1. HgCaO2 (R-3m): r²SCAN0 (remark: without LO-TO splitting) highest-frequency Γ mode without LO–TO splitting 700 1/cm
2. perovskite potassium tantalum oxide: r2SCAN (remark: without LO-TO splitting) highest-frequency Γ mode without LO–TO splitting 531 1/cm; vs experiment: highest zone-centre phonon = 543 cm⁻¹ (powder, 300 K, infrared reflectivity)
3. tetragonal PbTiO3 (P4mm): HSE06 (remark: without LO-TO splitting) highest-frequency Γ mode without LO–TO splitting 800 1/cm; vs experiment: highest zone-centre phonon = 794 cm⁻¹ (tetragonal, single crystal, A1(LO3) mode, Raman)
4. Al9ScN10 (P3m1): r2SCAN (remark: without LO-TO splitting) highest-frequency Γ mode without LO–TO splitting 904 1/cm
5. yttrium orthoniobate (YNbO4) (P2/c): r2SCAN (remark: without LO-TO splitting) highest-frequency Γ mode without LO–TO splitting 805 1/cm; vs experiment: YNbO4 (M fergusonite (monoclinic), C2/c): highest zone-centre phonon = 832 cm⁻¹ (Raman-active modes only, Raman spectroscopy)
6. ZnBeP4 (P212121): r²SCANh (remark: without LO-TO splitting) highest-frequency Γ mode without LO–TO splitting 598 1/cm
7. chromium(III) tantalate (CrTaO4) (P2/c): r²SCAN+U (remark: without LO-TO splitting) highest-frequency Γ mode without LO–TO splitting 823 1/cm
8. Zr5YBaCs11As12 (P1): r2SCAN (remark: without LO-TO splitting) highest-frequency Γ mode without LO–TO splitting 282 1/cm
9. Mg2Ba4B3C9O15N9 (P1): HSE06 (remark: without LO-TO splitting) highest-frequency Γ mode without LO–TO splitting 1604 1/cm
10. wolframite-type FeVO4 (P2/c): r²SCAN+U (remark: without LO-TO splitting) highest-frequency Γ mode without LO–TO splitting 815 1/cm
11. ZrScLaBaO6 (C2/m): LDA (remark: without LO-TO splitting) highest-frequency Γ mode without LO–TO splitting 762 1/cm
12. VCrCa2O6 (P21/c): r²SCAN+U (remark: without LO-TO splitting) highest-frequency Γ mode without LO–TO splitting 777 1/cm
13. Ba2HgB2O6 (Pnnm): r²SCAN0 (remark: without LO-TO splitting) highest-frequency Γ mode without LO–TO splitting 1450 1/cm
14. dolomite-type BaTi(BO3)2 (R-3): r²SCANh (remark: without LO-TO splitting) highest-frequency Γ mode without LO–TO splitting 1250 1/cm
15. CaAl2O4 (R3): r2SCAN (remark: without LO-TO splitting) highest-frequency Γ mode without LO–TO splitting 968 1/cm
16. B3O2F5 (Cc): r2SCAN (remark: without LO-TO splitting) highest-frequency Γ mode without LO–TO splitting 1463 1/cm
17. LaTlO3 (Pnma): r2SCAN (remark: without LO-TO splitting) highest-frequency Γ mode without LO–TO splitting 523 1/cm
18. Al3O7P (R3m): r2SCAN (remark: without LO-TO splitting) highest-frequency Γ mode without LO–TO splitting 1193 1/cm
19. TiTaO3N (P21): r²SCANh (remark: without LO-TO splitting) highest-frequency Γ mode without LO–TO splitting 939 1/cm
20. sulvanite NbCu3Te4 (P-43m): r²SCANh (remark: without LO-TO splitting) highest-frequency Γ mode without LO–TO splitting 267 1/cm
21. Sr2Hf7O16 (R-3): r2SCAN (remark: without LO-TO splitting) highest-frequency Γ mode without LO–TO splitting 788 1/cm
22. FeSi2O5 (Cccm): PBEsol+U (remark: without LO-TO splitting) highest-frequency Γ mode without LO–TO splitting 1180 1/cm
23. MgWO4 (P-1): r²SCANh (remark: without LO-TO splitting) highest-frequency Γ mode without LO–TO splitting 987 1/cm; vs experiment: MgWO4 (wolframite, P2/c): highest zone-centre phonon = 916.8 cm⁻¹ (highest Raman-active mode (Ag); infrared modes not listed, Raman spectroscopy)
24. ZnMgBaS3 (Pmn21): r2SCAN (remark: without LO-TO splitting) highest-frequency Γ mode without LO–TO splitting 379 1/cm